With DFT-r2SCAN, we obtain for copper germanide [P6_3/mmc] a formation energy from the elements of 0.02 eV/atom.

Calculations on Mn4FeNi3 [Fmm2] with DFT-r2SCAN (remark: doubtful: the cell isn't fully relaxed) yield a volume of 12.2 Å³ per atom.

With DFT-HSE06, we obtain for MgScTi2N [P4/mmm] a density of electronic states g(E) within roughly 0.2 eV on either side of the Fermi level of 0.452 states/eV per atom.

Calculations on VTiCN [R3m] with DFT-PBEsol yield a resistivity–mean free path product in the basal plane of 8.037 10⁻¹⁶ Ω m² and a (ρλ)_c of 13.54 10⁻¹⁶ Ω m².

Calculations on KRbTl2O2 [Cm] with DFT-r2SCAN yield an average nearest-neighbor distance at the 3-coordinate Rb site of 2.812 Å.

With r2SCAN+D3(BJ), we obtain for HfGe3S2Se6 [Pm] (remark: without LO-TO splitting) an ω_max(Γ) of 335 cm⁻¹.

With r2SCAN+D3(BJ), we obtain for Mg2SiO4 [P-3m1] (+2.4% uniaxial strain along [1-100]) an elastic strain energy of 2.583 meV atom⁻¹ and a tension-positive uniaxial stress of 3.231 GPa.

With DFT-r2SCAN, we obtain for MgPd5 [P-62m] (lattice parameters set to RuPd5 values) a density of electronic states g(E) within roughly 0.2 eV on either side of the Fermi level of 1.123 states/eV per atom.

Calculations on Pd4CuAl3 [P4/mmm] with DFT-PBEsol yield a bulk elastic modulus of 174 GPa.

With DFT-PBEsol, we obtain for aluminum nitride [Fm-3m] (-0.8% strain applied along the [111] axis) a volume of 8.2 Å³ per atom. In the lab, unstrained AlN (P63mc) shows a volume of 10.43 Å³/atom (diffraction).

With DFT-r2SCAN, we obtain for Cs2SeF2Cl4 [I4/mmm] ([110] axis strained by +2.25%, remaining dimensions unchanged) an elastic strain energy of 0.751 meV atom⁻¹ and a tension-positive uniaxial stress of 0.362 GPa.

Calculations on NaLiAg2HfS4 [P-42m] with r2SCAN+D3(BJ) yield a me* of 0.50 m_0.

Calculations on TiWSSe3 [P3m1] with r2SCAN+D3(BJ) yield a lowest Γ-point phonon frequency excluding acoustic modes (imaginary reported as negative) of 24.77 cm⁻¹.

With DFT-PBEsol, we obtain for Ca2BeN2 [I4/mmm] a volume of 14.2 Å³ per atom.

Calculations on SrMgZn [P4/nmm] with AM05 yield a density of electronic states g(E) within roughly 0.2 eV on either side of the Fermi level of 0.676 states/eV per atom.

With r2SCAN+D3(BJ)-ATM, we obtain for Na3LiSr2O4 [Cm] (+2% isotropic strain within the (100) plane) a calculated lowest direct band-gap energy E_dir of 3.479 eV.